Calculated properties

When monoclinic Ag₂PbZrS₂Se₂ in #5 is calculated with HSE (remark: doubtful: it relaxed to a cell whose proportions differ from the given one's by over 8%), the theoretical minimum vertical band gap is 1.992 eV and the hole conductivity effective mass (directional harmonic mean) is 0.581 m₀.
We ran LC-ωPBE on orthorhombic AgHS in #39 (+1.5% (100) biaxial strain) and found that its theoretical bandgap is 7.94 eV.
We ran DFT-LDA on rhombohedral rubidium lutetium selenide (RbLuSe₂) in #166 and found that its V/N is 27.3 A^3/atom. Experimentally, it has a volume of 29.06 Å³/atom (153 K, diffraction).
When Zn4InHg3Al4 in I4mm is calculated with HSE (remark: doubtful), the average DOS within approximately ±0.4 eV of the Fermi level is 0.278 states/eV per atom.
When cubic nickel disilicide in #225 (+0.75% (110) biaxial strain) is calculated with PBEsol+DMFT, the largest paramagnetic-state d-shell local moment at long times is 0.040 μB, the largest instantaneous d-shell magnetic moment is 0.975 μB and the mass enhancement m*/m is 1.063.
When rhombohedral ordered TaAs₀.₅P₀.₅ in #160 is calculated with GGA-PBEsol, the lowest zone-center optical phonon frequency (negative if imaginary) is 119.3 cm⁻¹.
We ran PET-OMat-S (machine-learned potential) on orthorhombic Ru₃Ir intermetallic in #25 and found that its enthalpy of formation is -0.04 eV per atom.
When orthorhombic ordered CdS₀.₅Se₀.₅ in #26 is calculated with GGA-PBEsol, the lowest zone-center optical phonon frequency (negative if imaginary) is 34.53 cm⁻¹, the lattice thermal conductivity (κxx + κyy + κzz)/3 at 300 K is 7.758 W/m·K and the mean κ_lat of the monoisotopic crystal at T = 300 K is 7.932 W/m·K.
We ran r²SCAN on trigonal In₂AlNSb₂ in #156 and found that its enthalpy of formation is -0.03 eV per atom.
We ran mBEEF on VMoC2 in R3m and found that its average DOS within approximately ±0.2 eV of the Fermi level is 0.477 states/eV per atom and its average vF is 3.789 10⁵ m/s.
We ran GGA-PBEsol on HfCuGe in P4/nmm and found that its ρ(300 K) is 12.0 micro-ohm cm.
When tetragonal ordered Cs₀.₅K₀.₅HI₂ in #97 (2 GPa) is calculated with r²SCAN, the lowest zone-center optical phonon frequency (negative if imaginary) is 17.07 cm⁻¹.
We ran BEEF-vdW on hexagonal HfTaCSb in #186 and found that its average DOS within approximately ±0.2 eV of the Fermi level is 0.324 states/eV per atom.
We ran GGA-PBEsol on tetragonal WRu₃ intermetallic in #123 (remark: doubtful) and found that its average vF is 4.549 10⁵ m/s.
We ran r²SCAN on orthorhombic Ti₃Mo₅ intermetallic in #65 and found that its V/N is 15.6 A^3/atom.
We ran r²SCAN on chalcopyrite copper gallium telluride in #122 (+0.75% [001] uniaxial strain) and found that its V/N is 27.4 A^3/atom.